Simulation summary

ordered Sn₀.₅Ge₀.₅O₂ [P2₁2₁2, orthorhombic]
functional: PET-OMat-S (machine-learned potential)
average lattice thermal conductivity at 300 K: 11.73 W/(m K)
direction-averaged lattice contribution to the thermal conductivity at 300 K with every element isotopically pure: 11.96 W/(m K)

CaMg₂Sb₂ [P3̄m1, trigonal]
functional: PET-OMat-S (machine-learned potential)
average lattice thermal conductivity at 300 K: 4.293 W/(m K)
phonon thermal conductivity κ_ph in the plane normal to c at 300 K: 4.352 W/(m K)
c-axis lattice thermal conductivity at 300 K: 4.176 W/(m K)
direction-averaged lattice contribution to the thermal conductivity at 300 K with every element isotopically pure: 4.333 W/(m K)
experiment: thermal conductivity = 4.55 W/(m K) (polycrystal, 295 K, laser flash)